With BLYP, we obtain for beta′-AgMg a calculated E<sub>g</sub> of 0.00 eV. Experiment gives AgMg (Pm-3m) a band gap of 0 eV (metallic, no gap).

With HSE06 hybrid DFT, we obtain for GaYScN<sub>3</sub> [P3m1] a calculated E<sub>g</sub> of 1.83 eV.

Calculations on wurtzite GeC [P63mc] (+2% biaxial strain in the (0001) plane, other dimensions held) with WC yield a calculated E<sub>g</sub> of 2.08 eV.

With DFT (PBEsol), we obtain for niobium subcarbide [P-3m1] (at 12 GPa) a calculated E<sub>g</sub> of 0.00 eV. When NbC0.5 (alloy, orthorhombic) at ambient pressure is measured, the band gap is 0 eV (a metal, no gap).

With B3LYP, we obtain for Mg<sub>2</sub>CdN<sub>2</sub> [P-3m1] a calculated E<sub>g</sub> of 1.94 eV.

Calculations on CdCl2-type cadmium(II) bromide (at 1 GPa) with DFT-LDA yield a calculated E<sub>g</sub> of 2.36 eV. As measured, CdBr2 (R-3m) at ambient pressure has a band gap of 4.47 eV.

Calculations on Ag<sub>2</sub>Na [Fd-3m] (+1.5% biaxial strain in the (001) plane, other dimensions held) with r2SCAN meta-GGA yield a calculated E<sub>g</sub> of 0.00 eV. Measurements on unstrained Ag2Na (Fd-3m) find a band gap of 0 eV (a metal, no gap).

Calculations on cubic strontium fluoride [Fm-3m] (-2.4% biaxial strain in the (001) plane, other dimensions held) with HSE06@PBE yield a calculated E<sub>g</sub> of 9.31 eV.

Calculations on Zn2SeTe [P-4m2] (at 6 GPa) with PBE0@PBE yield a calculated E<sub>g</sub> of 2.83 eV. As measured, ZnSe0.5Te0.5 (alloy, F-43m) at ambient pressure has a band gap of 2.3 eV.

With GW (G₀W₀@LDA), we obtain for wurtzite ZnS [P63mc] a calculated E<sub>g</sub> of 3.47 eV. In the lab, ZnS (P63mc) shows a band gap of 3.91 eV (2H, 2 K, gap at Gamma).

Calculations on AlIn<sub>3</sub>Sb<sub>4</sub> [P-4m2] with GLLB-SC yield a calculated E<sub>g</sub> of 0.52 eV.

With r2SCAN meta-GGA, we obtain for MoVHfC<sub>2</sub> [R3m] (on the lattice of TiVMoC2) a calculated E<sub>g</sub> of 0.00 eV.

Calculations on B2 ScRu [Pm-3m] with revPBE+SOC yield a calculated E<sub>g</sub> of 0.00 eV.

Calculations on 3C-SiC [F-43m] (at 8 GPa) with GW (G₀W₀@PBE) yield a calculated E<sub>g</sub> of 2.21 eV. Experimentally, SiC (β, sphalerite, F-43m) at ambient pressure has a band gap of 2.3 eV (298 K).

Calculations on cadmium telluride (+1% biaxial strain in the (001) plane) with HSE06@PBE yield a calculated E<sub>g</sub> of 1.38 eV. As measured, unstrained CdTe (F-43m) has a band gap of 1.4 eV (298 K, direct).

Calculations on MgSnP [P4/nmm] with HSE06 hybrid DFT yield a calculated E<sub>g</sub> of 0.00 eV.

With r2SCAN meta-GGA, we obtain for AlB2-type hafnium diboride [P6/mmm] (at 2.5 GPa) a calculated E<sub>g</sub> of 0.00 eV. In experiments on HfB2 (P6/mmm) at ambient pressure, the band gap is 0 eV (a metal, no gap).

Calculations on CaMgO<sub>2</sub> [R-3m] with r2SCAN meta-GGA yield a calculated E<sub>g</sub> of 5.08 eV.

Calculations on boron nitride [P-6m2] (at 1.5 GPa) with GW (G₀W₀@PBE) yield a calculated E<sub>g</sub> of 5.88 eV. In experiments on BN (P-6m2) at ambient pressure, the optical gap is 6.04 eV (deep-UV cryogenic micro-photoluminescence of the exciton).

With HSE06+D3(BJ), we obtain for rutile SnO2 [P42/mnm] a calculated E<sub>g</sub> of 2.65 eV. When SnO2 (P42/mnm) is measured, the band gap is 3.5 eV (n-type electrode).

With DFT (PBE), we obtain for D03 Mg<sub>3</sub>La a calculated E<sub>g</sub> of 0.00 eV. Experimentally, it has a band gap of 0 eV (a metal, no gap).

Calculations on SnAuLi [P6<sub>3</sub>/mmc] with r²SCAN+rVV10 yield a calculated E<sub>g</sub> of 0.00 eV.

With r²SCAN+D3(BJ), we obtain for Ga<sub>3</sub>P<sub>2</sub>Sb [P3m1] a calculated E<sub>g</sub> of 0.16 eV. In experiments on Ga3P2Sb (alloy, F-43m), the band gap is 1.7 eV (film, spectroscopic ellipsometry).

With HSE06@PBE, we obtain for AlIn2P2As [I-4m2] a calculated E<sub>g</sub> of 1.63 eV.

With HSE06 hybrid DFT, we obtain for rock-salt MgS [Fm-3m] a calculated E<sub>g</sub> of 3.83 eV.

With GW (G₀W₀@LDA), we obtain for SiGe [P-6m2] a calculated E<sub>g</sub> of 0.74 eV. In experiments on Si0.5Ge0.5 (alloy, amorphous), the optical gap is 1.45 eV (film, hydrogenated a-Si,Ge:H, about 50 at.% Ge, glow discharge, Tauc plot).

With PW91+SOC, we obtain for GaScN<sub>2</sub> [P-4m2] a calculated E<sub>g</sub> of 1.84 eV.

Calculations on Ga2NP [P3m1] with DFT-LDA yield a calculated E<sub>g</sub> of 0.00 eV.

Calculations on Rb [Im-3m] (+2.4% biaxial strain in the (111) plane) with r2SCAN meta-GGA yield a calculated E<sub>g</sub> of 0.00 eV. As measured, unstrained Rb (Im-3m) has a band gap of 0 eV (a metal, no gap).

Calculations on zinc germanium nitride [R-3m] (-3.6% biaxial strain in the (0001) plane, other dimensions held) with WC yield a calculated E<sub>g</sub> of 1.13 eV. When unstrained ZnGeN2 (orthorhombic, Pna21) is measured, the band gap is 3.3 eV.

Calculations on half-Heusler titanium cobalt antimonide (+2.4% biaxial strain in the (001) plane) with WC yield a calculated E<sub>g</sub> of 0.95 eV.

With DFT (PBE), we obtain for AuGa2 [Fm-3m] (on the lattice of AuAl2) a calculated E<sub>g</sub> of 0.00 eV. Measurements on unstrained AuGa2 (CaF2 type, Fm-3m) find a band gap of 0 eV (a metal, no gap).